First-principles data

compound  space group  case  functional  remark  result  expt.
Ni3Co  P63/mmc  -  MACE-MPA-0 (machine-learned potential)  -  V/N 10.9 A^3/atom  -
bismuth(10-10)  P6_3/mmc  9.3 Å thick layer  r²SCAN  -  surface formation energy 0.21 J/m²  Bi (phase not stated): mean surface energy = 0.5 J/m² (513 K)
Zr2TiFe2Cu  I4/mmm  -  PET-OMat-S (machine-learned potential)  -  V/N 15.5 A^3/atom  -
Ta2AlC MAX phase  -  H_i (q = 0), 32-atom supercell  LDA  -  average DOS within approximately ±0.4 eV of the Fermi level 0.315 states/eV per atom  -
LaYNiCu(110)  F-43m  4.9 Å thick layer  HSE  -  computed energy gap 0.00 eV  -
B2 PdCu  Pm-3m  -  r²SCAN  -  V/N 13.2 A^3/atom  volume = 13.34 Å³/atom (diffraction)
Heusler MnCo2Si  Fm-3m  Hf substituting for Co, 1 in 16  HSE  doubtful: it includes the strain energy of another functional's geometry  substitution energy 1.91 eV  -
MnFe4PtNi2(010)  Cm  4.1 Å thick layer  PET-OMat-S (machine-learned potential)  -  surface formation energy 2.11 J/m²  -
SrAg6Zn6  C2/m  Al substituting for Zn (site 1 of 2), 1 in 12  HSE  -  average DOS within approximately ±0.4 eV of the Fermi level 0.275 states/eV per atom  -
LTO La2NiO4  -  -  N12  -  average DOS within approximately ±0.4 eV of the Fermi level 0.253 states/eV per atom; spin polarization near the Fermi level -43.21 %; largest local magnetic moment (spin contribution) 0.403 μ_B  ordered moment = 1.7 μB (for Ni, roughly, by neutron diffraction)
PtPd2Al(101)  I4/mcm  4.4 Å thick layer  r²SCAN  -  average DOS within approximately ±0.2 eV of the Fermi level 0.732 states/eV per atom  -
La2Co3RuGe4  C222  -  r²SCAN  -  lattice parameter a 5.884 Å; lattice parameter b 5.890 Å; lattice constant c 10.16 Å  -
Cs2FeH4  I4/mmm  -  r²SCAN  -  lattice parameter a 6.489 Å; lattice constant c 8.142 Å; crystal density 3.155 g cm⁻³; mean nearest-neighbour distance 2.059 Å; average nearest-neighbor distance around Cs (CN = 8) 3.139 Å  -
FrLuSe2  -  film with its surfaces parallel to the (11-20) planes, ~8 Å thick, indexed on the ordered crystal's axes  GGA-PBEsol  -  valence band maximum below the vacuum level 4.20 eV  -
Sn3GeSi2(010)  Cm  H-terminated 8.5 Å slab  HSE  doubtful: it includes the strain energy of another functional's geometry  E_surf with the bulk solid and H2 molecules as reference states 0.229 J/m²  -
LiLuS2  R-3m  -  HISS  -  VRH shear modulus G 34.77 GPa; polycrystalline Young's modulus (Hill) 86.24 GPa; elastic stiffness coefficient c11 133.1 GPa; elastic stiffness coefficient c12 33.62 GPa; elastic stiffness coefficient c13 22.70 GPa; elastic stiffness coefficient c33 86.80 GPa  -
BaSr3Zn2  P4mm  (110) surface, 5.5 Å film  GGA-PBEsol  -  surface formation energy 0.47 J/m²  -
Hf2NbCN2(110)  I4mm  4.5 Å thick layer  HSE  -  average DOS within approximately ±0.2 eV of the Fermi level 0.359 states/eV per atom  -
SrCuO6I  P312  neutral I interstitial, 27-atom cell  HSE  -  largest host-atom relaxation distance 0.799 Å  -
PuGa6  P4/nbm  Cd_Ga (5-fold site), 1 out of 24  LDA  not the ground state  average DOS within approximately ±0.4 eV of the Fermi level 1.220 states/eV per atom; spin polarization near the Fermi level 72.17 %; largest local magnetic moment (spin contribution) 4.990 μ_B  -
SrCa2Zn2  P4/mbm  Cd substituting for Zn, 1 in 12  BEEF-vdW  doubtful: it includes the strain energy of another functional's geometry  substitution energy -0.12 eV  -
YMnFeGe2(100)  I-4m2  3.9 Å thick layer  r2SCAN+rVV10  -  average DOS within approximately ±0.2 eV of the Fermi level 0.377 states/eV per atom; spin polarization near the Fermi level 67.36 %; largest local magnetic moment (spin contribution) 3.708 μ_B  -
Li2Ba2SbBi  P-6m2  -  HSE  -  electron effective mass 0.35 m_e  -
Ta2CN  P-3m1  -  GGA-PBEsol  -  average DOS within approximately ±0.4 eV of the Fermi level 0.441 states/eV per atom  -